First-principles data

With r²SCAN, we obtain for orthorhombic AgSr$_{2}$ (Pnnm) a density ρ of 3.591 g/cc, a mean nearest-neighbor separation of 3.186 angstrom, a unit cell dimension a of 7.411 angstrom, a length of lattice vector b of 7.788 angstrom, a lattice parameter c of 4.537 angstrom and an avg. NN distance at the Ag site (6 neighbors) of 3.192 angstrom.
Calculations on rhombohedral Pt$_{2}$Zr$_{2}$GeSi (R3m) with GGA-PBEsol yield an enthalpy of formation of -1.0 eV atom⁻¹.
With GGA-PBEsol, we obtain for tetragonal RuLiBr$_{4}$ (I$\bar{4}$) (remark: doubtful: a missing or small moment may come from starting with too little spin, or none) a maximum site-projected spin moment of 0.669 Bohr magnetons.
Calculations on monoclinic MoVNbO$_{8}$ (Cm) with r²SCAN yield a direction-averaged hole mass m$_{h}$ (harmonic mean) of 2.208 m₀ and a highest Γ-point phonon frequency of the simulation cell of 984.9 cm^-1.
With GGA-PBEsol, we obtain for tetragonal WTaHf$_{2}$Si$_{2}$ (P$\bar{4}$m2) an average volume per atom of 17 Å³ per atom.
Calculations on K3HCl2 (P-3m1) (+0.75% uniaxial strain along [11-20]) with M05 yield a calculated direct gap E$_{g}$,dir of 6.179 eV.
Calculations on rhombohedral Mg$_{2}$RbBO$_{3}$Br$_{2}$ (R32) with r²SCAN yield a softest optical mode frequency at q = 0 (negative if unstable) of 34.07 cm^-1, an orientationally averaged electronic relative permittivity ε$_{r}$,∞ of 2.296, a zero-frequency electronic refractive index (directional average) of 1.515 and a birefringence (n$_{e}$ − n$_{o}$) of 0.004.
With r²SCAN, we obtain for ScCuCoGa (F-43m) (remark: doubtful: a missing or small moment may come from starting with too little spin, or none) an average volume per atom of 14 Å³ per atom.
Calculations on tetragonal GeSi$_{7}$ (P$\bar{4}$m2) (+4.5% biaxial strain in the (001) plane) with PET-OMat-S (machine-learned potential) yield a strain energy per atom of 37.67 meV per atom and a half-trace of the in-plane stress tensor (compression negative) of 5.956 GPa.
Calculations on orthorhombic SnCdPbTe$_{3}$ (Imm2) with LDA yield an average DOS within approximately ±0.2 eV of the Fermi level of 0.201 states/eV per atom.
In experiments on MoS2 (R3m), the volume is 17.73 Å³/atom (diffraction). Calculations on rhombohedral MoS$_{2}$ with SevenNet-0+D3(BJ) (machine-learned potential) yield an average volume per atom of 17 Å³ per atom.
Calculations on trigonal PtWHfS$_{6}$ (P3m1) with rVV10 yield a bulk modulus of 47 GPa.
With rev-vdW-DF2, we obtain for tetragonal CoNiS$_{2}$ (P$\bar{4}$m2) (remark: not the ground state) an average DOS within approximately ±0.2 eV of the Fermi level of 1.128 states/eV per atom, an average Fermi velocity of 2.884 10⁵ m/s, a degree of spin polarisation around E$_{F}$ of -4.00 % and a maximum site-projected spin moment of 0.144 Bohr magnetons.
With GGA-PBEsol, we obtain for orthorhombic CuPt$_{2}$Y$_{2}$ (Immm) (remark: without LO-TO splitting) a highest phonon wavenumber at q = 0 (without LO–TO splitting) of 225 cm^-1.
Calculations on tetragonal Ru$_{5}$NiFe$_{2}$ (I4/mmm) with r²SCAN yield an average volume per atom of 12 Å³ per atom.
Calculations on orthorhombic Tl$_{3}$LiFr$_{2}$Cl$_{6}$ (Amm2) with GGA-PBEsol yield an average volume per atom of 36 Å³ per atom.
With PET-OMat-S (machine-learned potential), we obtain for Ru2Cu2Co (Immm) (remark: without LO-TO splitting) a highest phonon wavenumber at q = 0 (without LO–TO splitting) of 252 cm^-1.
Calculations on rhombohedral Y$_{2}$LaSi$_{6}$ (R$\bar{3}$m) with HSE06 yield a calculated band-gap energy of 0.0 eV.
Calculations on monoclinic TaScO$_{4}$ (C2/c) with GGA-PBEsol yield an average volume per atom of 11 Å³ per atom.
With r²SCAN, we obtain for tetragonal Co$_{3}$SrO$_{4}$ (P4/mmm) a calculated band-gap energy of 0.0 eV.
In experiments on unstrained AlAgSe2 (I-42d), the band gap is 2.55 eV. With PBE0, we obtain for trigonal AlAgSe$_{2}$ (P3m1) (-1.5% uniaxial strain along [1-100]) a calculated band-gap energy of 2.5 eV.
Calculations on rhombohedral Ge$_{4}$STe$_{3}$ (R$\bar{3}$m) with HSE06 yield a calculated band-gap energy of 0.5 eV.
With SevenNet-0 (machine-learned potential), we obtain for rhombohedral PbCa$_{3}$Sr$_{3}$S$_{8}$ (R$\bar{3}$m) an average volume per atom of 27 Å³ per atom.
Calculations on tetragonal Pb$_{3}$PtSr (I4mm) (at 5 GPa) with GGA-PBEsol yield an average DOS within approximately ±0.2 eV of the Fermi level of 0.319 states/eV per atom.